Tm$_2$CoAl$_2$Ge$_4$ in Cmce, orthorhombic | DFT (PBE) | heat of formation -0.46 eV atom⁻¹
Nd$_2$CuO$_4$ in I4/mmm, tetragonal | DFT (PBE) | DOS within ~0.2 eV of E$_F$ 1.574 states/eV per atom | DOS spin polarization near E$_F$ 95.20 % | maximum atom-resolved spin moment 2.853 μ_B [measured: ordered moment = 1.3 μB (for Nd, 0.4 K, neutron diffraction)]
TaNb$_2$N$_3$ in Amm2, orthorhombic, +1.5% strain applied along the [010] axis | DFT (PBEsol) | DOS within ~0.2 eV of E$_F$ 0.086 states/eV per atom | total energy per atom referenced to zero strain 3.744 meV atom⁻¹ | uniaxial tensile stress (negative in compression) 7.521 GPa
LiSnS$_3$ in P4mm, tetragonal | MACE-MPA-0 (machine-learned potential) (remark: without LO-TO splitting) | highest phonon wavenumber at q = 0 (without LO–TO splitting) 349 cm^-1
MnNiSe$_2$ in R$\bar{3}$m, rhombohedral | MACE-MPA-0 (machine-learned potential) (remark: without LO-TO splitting) | highest phonon wavenumber at q = 0 (without LO–TO splitting) 173 cm^-1
SnSi$_5$C$_6$ in P3m1, trigonal, 4.5 GPa | PET-OMat-S (machine-learned potential) | volume per atom 11.1 Å³ per atom
Hf$_3$ZrSe$_8$ in P$\bar{4}$2m, tetragonal | DFT (PBE) (remark: doubtful) | directional harmonic mean hole mass ⟨1/m$_h$*⟩⁻¹ 0.544 m_e
Sc2InAlN4 in P2/m | r2SCAN meta-GGA | computed band-gap energy 1.86 eV
AgCl in P6$_3$mc, hexagonal | DFT (PBEsol) | lowest optical phonon frequency at Γ (imaginary shown as negative) 14.86 cm^-1
Ta$_2$WMoS$_8$ in Pmm2, orthorhombic, ε$_{biax}$ = -1% in the (010) plane | DFT-LDA | DOS within ~0.4 eV of E$_F$ 0.395 states/eV per atom
Fe$_2$CoPd in P4/mmm, tetragonal, ε$_{biax}$ = -1% in the (001) plane | DFT (PBEsol) | relative change in the (001) interplanar spacing 1.304 %
C15 TaCo2 in Fd-3m, +3.6% uniaxial strain along [001] | EAM (force field) | volume per atom 13.2 Å³ per atom [measured: unstrained TaCo2 (Fd-3m): volume = 12.59 Å³/atom (diffraction)]